{"compound": "Cs₂AgPS₄", "space_group": "Fddd", "method": "PET-MAD, harmonic (on a structure that the potential relaxed and DFT didn't)", "minimum optical mode frequency at Γ from a machine-learning force field (MLFF, imaginary modes negative) [cm^-1]": -18, "ω_max(Γ) (MLIP, no LO-TO splitting) [cm^-1]": 531, "phonon ω_min over cell-doubling q (ML potential, < 0 if imaginary) [cm^-1]": -10, "largest imaginary phonon frequency from a machine-learning potential (given as negative, 0 if none) [cm^-1]": -18, "maximum phonon frequency (machine-learning potential) [cm^-1]": 550}
{"compound": "Tl2Ge(BO3)2", "space_group": "R-3", "method": "r²SCAN+rVV10", "modulus of rigidity (G) [GPa]": 32, "Young's modulus (Y) [GPa]": 74}
{"compound": "lithium manganese titanium oxide LiMn₂Ti₃O₈", "space_group": "R3̄m", "method": "HSE06 hybrid DFT", "electronic band gap at the HSE06 level [eV]": 0.00}
{"compound": "TeS", "space_group": "P3121", "method": "DFT (PBE)", "density [g/cm3]": 4.31, "E_hull (compound itself excluded from the hull) [meV atom⁻¹]": 76, "energy of cohesion [eV/atom]": 2.66}
{"compound": "SrMgSiSe₄", "space_group": "I4̄", "method": "DFT (PBE)", "density [g/cm3]": 3.92, "energy of cohesion [eV/atom]": 3.73}
{"compound": "manganese ruthenium germanide Mn₂RuGe", "space_group": "P4/mmm", "method": "r2SCAN meta-GGA", "min(E_non-FM) − E_FM [meV per magnetic atom]": -93}
{"compound": "lithium thallium vanadium oxide LiTl₂VO₄", "space_group": "I4̄", "method": "r2SCAN meta-GGA", "density [g/cm3]": 6.94, "E_hull (compound itself excluded from the hull) [meV atom⁻¹]": 46, "energy of cohesion [eV/atom]": 4.65}
{"compound": "barium gadolinium bismuth oxide Ba₂GdBiO₆", "space_group": "P2₁/c", "method": "DFT (PBE)", "E_f [eV/atom]": -2.39}
{"compound": "NiCrOs2O8", "space_group": "Cmmm", "method": "r2SCAN meta-GGA", "volume [Å3/atom]": 10.2}
{"compound": "HgW2Se4", "space_group": "P-3m1", "method": "HSE06 hybrid DFT", "calculated minimum direct band gap [eV]": 1.13}
{"compound": "Ca2MnFeO5", "space_group": "Pnma", "method": "r²SCAN+U+rVV10", "density [g/cm3]": 4.11, "E_hull (compound itself excluded from the hull) [meV atom⁻¹]": 9}
{"compound": "chromium oxide Cr₂O₃", "space_group": "Pn3̄m", "method": "r²SCAN+U", "volume [Å3/atom]": 10.1, "measured": "Cr2O3 (R-3c): volume = 9.64 Å³/atom (diffraction)"}
{"compound": "cesium silver bromide CsAgBr₂", "space_group": "P3₂21", "method": "r²SCAN+rVV10", "bulk modulus B_0 [GPa]": 12}
{"compound": "LuSBr", "space_group": "Pmmn", "system": "gap: HSE06, wavelength: 589, thickness: 500", "method": "r²SCAN+D4 with independent particles and HSE06's gap, at 589 nm", "sub-direct-gap refractive index n(589 nm)": 2.19, "birefringence at 589 nm (if below the direct band gap)": 0.146}
{"compound": "palladium arsenide Pd₈As", "space_group": "Cmmm", "method": "DFT (PBE)", "total magnetic moment per atom [Bohr magnetons per atom]": 0.00}
{"compound": "iron vanadium oxide Fe₂VO₄", "space_group": "P2₁", "method": "r²SCAN+U", "volume [Å3/atom]": 11.0}